Computed values

r²SCAN run on ZrNbCN [R3m], neutral nitrogen antisite on the carbon site (N_{C}), 28-atom supercell, referenced to the pure elements finished: defect formation energy = -1.3 eV
LDA run on zinc-blende HfC [F-43m], (110) surface, 3.6 Å film (remark: doubtful: it includes the strain energy of another functional's geometry) finished: surface energy = 2.3 J/m² [experiment: HfC (phase not stated): mean surface energy 2.13 J/m² (1723 K, multiphase equilibrium)]
LDA run on delafossite InCuO2 [R-3m] finished: volume = 13 Å³ per atom [experiment: volume 13.60 Å³/atom (diffraction)]
r²SCAN run on InGa4AlSb6 [R3], neutral Cu interstitial, 24-atom cell, from the pure elements (remark: doubtful) finished: defect formation energy = 1.6 eV
GGA-PBEsol run on LuCuAuIn [F-43m] finished: energy of mixing from LuAu2In and LuCu2In in the Fm-3m structure = 11.22 meV/atom, Poisson's ratio (Hill average) = 0.372, longitudinal speed of sound in a polycrystal = 3.471 km/s, transverse speed of sound in a polycrystal = 1.567 km/s, elastic Debye temperature = 199.4 K
Buckingham (force field) run on TiO2(010) surface [Pnma], slab thickness = 7.5 Å finished: surface energy = 0.9 J/m² [experiment: TiO2 (rutile, P42/mnm): mean surface energy 2.2 J/m² (calorimetry)]
GGA-PBE run on MgIn2S4 [Fd-3m] finished: energy of formation = -0.8 eV per atom
AM05 run on epsilon-TaN(10-10) surface [P-62m], slab thickness = 7.5 Å finished: work function = 3.8 eV [experiment: TaN (phase not stated): work function 4.3 eV (film, approximate, gate metal)]
GGA-PBEsol run on LuNbO4 [P2_1] (remark: doubtful) finished: hole mass (harmonic mean over directions) = 1.983 m_e
HSE run on 4H-SnSe2, free-standing 2D crystal, layer count 2 finished: ionization potential = 6.4 eV
GGA-PBEsol run on LaMn2Si2(101) surface [I4/mmm], slab thickness = 7.4 Å finished: mean distance to the nearest neighbour = 2.437 Å, distance between the film's outermost nuclei = 6.080 Å, shortest distance between two atoms = 2.270 Å
GGA-PBE run on ordered Zr0.5Ti0.5Si [Pmn2_1] finished: density of states within about 0.2 eV of the Fermi level = 0.290 states/eV per atom
PBE0@PBE run on NaTaO3 [R3c] finished: theoretical band gap = 5.3 eV [experiment: NaTaO3 (perovskite): band gap 4.0 eV (approximate value)]
PBE+D3 run on Bi4SSe5, Pb substituting for Bi (site 2 of 4) in a sheet, 1 in 8 (remark: doubtful) finished: work function = 5.8 eV
LDA run on ordered Mg0.6Zn0.4O [C2/m], indium incorporated on the zinc sublattice (In_{Zn}), substitution level 1/6 finished: lattice constant a = 9.958 Å, lattice constant b = 2.999 Å, lattice constant c = 7.363 Å, mean distance from the doped site to its 6 nearest neighbours = 2.195 Å, change in volume per atom = 4.233 %
r²SCAN run on Ta2O5(010) surface [Pmmn], slab thickness = 6.5 Å finished: mean distance to the nearest neighbour = 1.928 Å, distance between the film's outermost nuclei = 4.537 Å, shortest distance between two atoms = 1.881 Å